crystal, symmetry, case, theory, atomic volume [Å^3/atom], lab value
tantalum pentoxide, No. 55, -2% equibiaxial strain in (001), SevenNet-l3i5 (machine-learned potential), 17, unstrained Ta2O5 (Pmmm): volume 12.73 Å³/atom (diffraction)